Computed values

| compound | space group | method | remark | result | expt. |
|---|---|---|---|---|---|
| Cu2WO4 | Fmm2 | r2SCANh | - | average volume per atom 13.1 A^3/atom | Cu2WO4 (P1): volume 12.58 Å³/atom (diffraction) |
| TiH | P4/nmm | DFT (r2SCAN) | - | magnetization M 0.00 Bohr magnetons per atom | - |
| CuCr2O4 | I41/amd | DFT (r2SCAN) | - | E_form -1.95 eV/atom | formation enthalpy -1293.3 kJ/mol (tetragonal, 298 K) |
| NaAu3 | R-3m | DFT (r2SCAN) | - | computed Eg 0.00 eV | - |
| WMo2BC | Cmcm | DFT (r2SCAN) | - | average volume per atom 11.6 A^3/atom | - |
| LiScO2 | I4_1/amd | DFT (r2SCAN) | - | shear elastic modulus 87 GPa; Young's modulus 214 GPa | - |
| KZn4Sb3O12 | R3 | DFT-PBE | - | density 5.44 g/cm3; energy relative to competing phases -23 meV per atom; cohesive energy Ec 4.00 eV/atom | - |
| CaCo(TeO3)2 | P21/c | PBE+U | - | highest magnetic moment on any atom 2.58 μ_B; μ_0M_s 0.00 T; energy by which FM order is favored over the best competing order -15 meV per magnetic atom | - |
| BaLa2Hg6 | P6/mmm | DFT (r2SCAN) | - | E_form -0.56 eV/atom | - |
| Ca5Mn3O8 | F222 | r2SCAN+U | the magnetic order is undecided | highest magnetic moment on any atom 4.30 μ_B; μ_0M_s 0.29 T; energy by which FM order is favored over the best competing order -11 meV per magnetic atom | - |
| NaCaBi | F-43m | r2SCAN+rVV10 | - | energy relative to competing phases 27 meV per atom | - |
| Fe3N | C222_1 | DFT (r2SCAN) | - | density 7.20 g/cm3; energy relative to competing phases 76 meV per atom; cohesive energy Ec 4.71 eV/atom; N(EF) 0.44 per eV per atom | Fe3N (P6322): density 7.353 g/cm³ (X-ray density) |
| Sr2Rh4H13 | F-43m | DFT (r2SCAN) | - | average volume per atom 9.1 A^3/atom | - |
| BP | Fm-3m | DFT-PBE | - | E_form 0.63 eV/atom | BP (F-43m): formation enthalpy -115.5 kJ/mol, or -0.5984 eV/atom (298 K, fluorine combustion calorimetry) |
| CaGa2As2 | R-3m | HSEsol | - | computed Eg 0.36 eV | - |
| EuClF | P4/nmm | DFT (r2SCAN) | - | bulk modulus K 56 GPa | - |